Simulation summary

TM predicts that C₂Mo₂NbTi (Pm) (remark: doubtful: it includes the strain energy of another functional's geometry) has a formation enthalpy of -0.46 eV per atom.

MACE-MPA-0 (machine-learned potential) predicts that HgSe₃Zn₂ (I2₁2₁2₁) has a formation enthalpy of -0.39 eV per atom.

rev-vdW-DF2 gives MnRh2Sn (I4/mmm) a formation enthalpy of -0.40 eV per atom.

PBEsol predicts that Hf3ZrN4 (Pmmm) has a formation enthalpy of -1.89 eV per atom.

vdW-DF3-opt2 gives rock-salt GaN (Fm-3m) a formation enthalpy of -0.14 eV per atom. Experiment gives GaN (P63mc) a formation enthalpy of -160 kJ/mol (298 K, thermochemical tables).

r2SCAN predicts that Ca₂Cl₃O₂ (C2/m) has a formation enthalpy of -2.09 eV per atom.

HSE06 predicts that chalcopyrite lithium thioindate (I4̄2d) has a formation enthalpy of -1.08 eV per atom.

PET-OMat-S (machine-learned potential) gives FeGa₂Se₄ (I4̄2m) a formation enthalpy of -0.44 eV per atom.

PBEsol gives GaN₃Sc₂ (Pmmn) a formation enthalpy of -1.43 eV per atom.

HSE06 predicts that BGa₃In₂P₆ (Pmm2) has a formation enthalpy of -0.27 eV per atom.

PBEsol predicts that Pb₂S₃Tl₂ (C2/m) has a formation enthalpy of -0.44 eV per atom.

SevenNet-l3i5 (machine-learned potential) gives Cs₃Na₂P₂Rb (P3m1) a formation enthalpy of -0.24 eV per atom.

LDA gives CGa₂Mn₂Y (P4/mmm) (remark: doubtful: it includes the strain energy of another functional's geometry) a formation enthalpy of -0.35 eV per atom.

LDA predicts that CaLa2SnO6 (R3) has a formation enthalpy of -3.24 eV per atom.

optPBE-vdW gives GeSc4STe6 (P-3m1) a formation enthalpy of -1.11 eV per atom.

PET-OMAD-S (machine-learned potential) predicts that GaSbSr (P3m1) has a formation enthalpy of -0.63 eV per atom.